DFT results

We ran DFT (r2SCAN) on Ca2Y4PtAu5 in I4/mmm and found that its atomic volume is 22.9 Å3/atom.
When Ta<sub>2</sub>TiCo<sub>9</sub> in P-3m1, no. 164 is calculated with EAM (force field), the atomic volume is 12.5 Å3/atom.
We ran DFT (r2SCAN) on Li2In2S3Se in C2 and found that its atomic volume is 23.7 Å3/atom.
When Ge6SiC in R3m is calculated with MACE-MPA-0 (machine-learned potential), the atomic volume is 20.2 Å3/atom.
When CaHN in Pnma, no. 62 is calculated with r2SCAN+D4, the atomic volume is 11.2 Å3/atom.
When zinc-blende BP (under uniaxial strain of +2% in the [110] direction) is calculated with DFT (r2SCAN), the atomic volume is 11.9 Å3/atom. Measurements on unstrained BP (F-43m) find a volume of 11.77 Å³/atom (diffraction).
We ran MACE-MPA-0 (machine-learned potential) on Ca4LaB3O10 in Cm (at 7.5 GPa) and found that its atomic volume is 12.4 Å3/atom. In the lab, Ca4LaB3O10 (Cm) at ambient pressure shows a volume of 13.01 Å³/atom (diffraction).
When SiGe in R-3m, no. 166 is calculated with DFT (PBEsol), the atomic volume is 21.3 Å3/atom.
We ran r2SCAN+D3(BJ) on As<sub>2</sub>Se<sub>3</sub> in R-3m, no. 166 (+2.4% equibiaxial strain in (0001)) and found that its atomic volume is 23.4 Å3/atom. Experimentally, unstrained As2Se3 (P21/c) has a volume of 25.62 Å³/atom (diffraction).
We ran DFT (PBEsol) on PdCuGa4 in P4/mmm and found that its atomic volume is 16.4 Å3/atom.
We ran hybrid DFT (HSE06) on HfNi<sub>2</sub>Si<sub>2</sub> in I4/mmm, no. 139 (at 20 gigapascals) and found that its atomic volume is 12.2 Å3/atom.
When 9R perovskite BaSiO<sub>3</sub> (under uniaxial strain of -4.5% in the [1-100] direction) is calculated with DFT (PBEsol), the atomic volume is 11.4 Å3/atom.